Simulation summary

compound  space group  system  theory  remark  mean atomic volume [Å3/atom]  observed
rhombohedral Ge3Si  R3m  -  DFT-PBE  -  23.0  -
rhombohedral NiFe  R-3m  -  DFT-PBEsol  -  10.8  NiFe (P4/mmm): volume 11.49 Å³/atom (diffraction)
orthorhombic Cd3SSeTe  Imm2  +2% biaxial strain in the (001) plane  r2SCAN+D4  -  29.5  -
orthorhombic TiZrO4  Cmmm  -  PBEsol+U  -  11.6  -
monoclinic KFeCr2O8  C2/m  +1% biaxial strain in the (001) plane  DFT-PBE  -  16.3  -
monoclinic Cu2CdSnO4  C2/m  -3.6% biaxial strain in the (100) plane  DFT-PBEsol  -  13.2  -
hexagonal BaAu5  P6/mmm  -  PET-OMAD-S (machine-learned potential)  -  21.4  volume 21.23 Å³/atom (diffraction)
bcc Tl  -  -  DFT-PBE  -  31.3  volume 29.25 Å³/atom (diffraction)
NaCdP  P63mc  -  DFT-PBEsol  -  25.0  -
monoclinic ZnTiMoO6  Cm  -  RPBE  -  12.7  -
trigonal CoNiTe2  P-3m1  -  DFT-PBEsol  -  17.2  -
Cu3AsS4  Pmn21  -0.75% biaxial strain in the (001) plane  PET-MAD-S 1.6 (machine-learned potential)  -  17.9  unstrained Cu3AsS4 (Pmn21): volume 18.27 Å³/atom (diffraction)
hexagonal Al2AsP  P-6m2  -  PBE+D3(BJ)  -  24.3  -
rhombohedral Pt3Se4S2  R3  -  PBE+D3(BJ)  -  19.0  -
trigonal AuCu2I3  P3m1  -2.4% uniaxial strain along [11-20]  PBE+D4  -  28.9  -
rhombohedral SnSi4  R3m  +1.5% biaxial strain in the (0001) plane  MACE-MPA-0 (machine-learned potential)  -  23.8  -
monoclinic Ga5BP6  Cm  -  GFN1-xTB (tight binding)  -  20.6  -
rhombohedral Zn2AsI  R3m  -  PET-OMat-S (machine-learned potential)  doubtful: it relaxed to a cell whose proportions differ from the given one's by over 8%  30.6  -
orthorhombic Ba2CaTi3O9  Amm2  -  rigid-ion Morse (force field)  doubtful  12.4  -
monoclinic Pb2MgMoO6  C2/m  -  revPBE+U  -  13.3  -
trigonal WSnTe4  P3m1  -  rVV10  -  30.3  -
rhombohedral CaZnFe4O8  R3m  -1.5% uniaxial strain along [1-100]  SevenNet-0 (machine-learned potential)  -  11.7  -
orthorhombic CaSrSn2Se6  Imm2  -  AM05  -  28.4  -
trigonal Ga4TeSe2S  P3m1  P3m1 order with 0% unlike pairs  SevenNet-0+D3(BJ) (machine-learned potential)  -  25.0  -